DFT results

Calculations on V_Hg× (site 2 of 3) in orthorhombic Hg₅O₄Br₂ (space group #72) (44-atom simulation cell) with PBEsol yield a mean outward shift of the defect site's first shell of neighbours of 0.093 Å and a largest shift of a host atom of 0.885 Å.
As measured, KCuC2 (P42/mmc) has a volume of 22.92 Å³/atom (diffraction). With HSE06, we obtain for tetragonal KCuC₂ (space group #123) a volume of 23 Å³/atom.
Calculations on Rh_Nb in A15 Nb₃Ir (1-in-24 replacement) with PBEsol yield a density of states within about 0.4 eV of the Fermi level of 0.787 states/eV per atom.
Calculations on the (11-20) surface of rhombohedral SrCoGe₂ (space group #166) (8.0-Å-thick slab) with PBEsol (remark: doubtful) yield a net moment of 0.0 μB/atom.
Calculations on the (001) surface of cubic Co₄InO₈ (space group #216) (4.1-Å-thick slab) with PBEsol yield a work function of 5.4 eV.
Calculations on the (11-20) surface of hexagonal HCoOCl (space group #186) (8.2-Å-thick slab) with HSE06 yield a calculated band gap of 4.2 eV.
With BEEF-vdW, we obtain for hexagonal UOs₂ (space group #194) a density of states within about 0.4 eV of the Fermi level of 1.851 states/eV per atom.
Calculations on Se_Mo in wolframite-type nickel molybdate (space group #13) (1-in-4 replacement) with r2SCAN (remark: not the ground state) yield a net spin moment of the cell of 8 μB and a largest spin moment on one atom of 1.658 μB.
When Hf2Ta3 (alloy, Im-3m) is measured, the Debye temperature is 170.9 K (calorimetric, T^3 term of low-temperature heat capacity). Calculations on monoclinic Hf₂Ta₃ (space group #12) with PET-OMat-S (machine-learned potential) yield a shear modulus (Hill average) of 31.53 GPa, a Young's modulus (Hill average) of 87.78 GPa, a Poisson's ratio (Hill average) of 0.392, a longitudinal speed of sound in a polycrystal of 3.423 km/s, a transverse speed of sound in a polycrystal of 1.444 km/s and an elastic Debye temperature of 179.8 K.
With rVV10, we obtain for monoclinic HfSeTe (space group #12) a density of states within about 0.2 eV of the Fermi level of 0.121 states/eV per atom.
Calculations on orthorhombic CuBSe₂ (space group #33) with HLE16 yield a mean electron mass of 0.73 m_e.
Calculations on hexagonal Ag₂In (space group #189) with HSE06 (remark: doubtful: the k-mesh, or the interpolation on it, may be too coarse) yield a density of states within about 0.4 eV of the Fermi level of 0.266 states/eV per atom.
Calculations on the (110) surface of tetragonal CrIr₂Zn (space group #123) (9.6-Å-thick slab) with PBEsol yield a work function of 5.0 eV.
With PBEsol+DMFT, we obtain for tetragonal TiPd₄ (space group #87) a largest lasting moment of a d shell in the paramagnet of 0.288 μB, a largest instantaneous moment of a d shell of 1.600 μB and a mass enhancement of the quasiparticles of 1.185.
With r²SCAN+SOC, we obtain for the (110) surface of cubic CaYPt₂ (space group #225) (4.9-Å-thick slab) (remark: doubtful) a density of states within about 0.2 eV of the Fermi level of 0.639 states/eV per atom.
Calculations on Ti6AlSn (space group P-3m1) with optB88-vdW (remark: doubtful: it includes the strain energy of another functional's geometry) yield an energy of formation of -0.2 eV/atom.
With HISS, we obtain for rhombohedral Ca₂AuO₂Cl (space group #166) a calculated band gap of 4.3 eV.
With HSE06, we obtain for V_Sr× (site 2 of 2) in tetragonal Sr₈BiSb₅ (space group #82) (28-atom supercell, elemental reference states) (remark: doubtful: it includes the strain energy of another functional's geometry) a defect formation energy of 3.7 eV.
Calculations on MoFe3Ir12 (space group P4/mmm) with PBEsol (remark: not the ground state) yield an energy of formation of -0.1 eV/atom.
Calculations on the (010) surface of monoclinic PbCdSn₂Te₄ (space group #12) (4.4-Å-thick slab) with HSE06 yield a calculated smallest direct gap of 1.492 eV.
With r2SCAN, we obtain for the (110) surface of rutile VO2 (space group P42/mnm) (12.8 Å film) a surface energy of 0.3 J/m2.
Calculations on the (100) surface of tetragonal SrNiSi₃ (space group #107) (8.3-Å-thick slab) with HSE06 yield a work function of 3.8 eV.
Calculations on trigonal CaMg₅P₄ (space group #164) with HISS yield a calculated widest gap near the Fermi level of 2.287 eV and a calculated gap between filled and empty levels of 2.287 eV.
Calculations on the (010) surface of monoclinic SrSbO₂Cl (space group #11) (4.2-Å-thick slab) with r2SCAN yield a surface energy of 0.4 J/m2.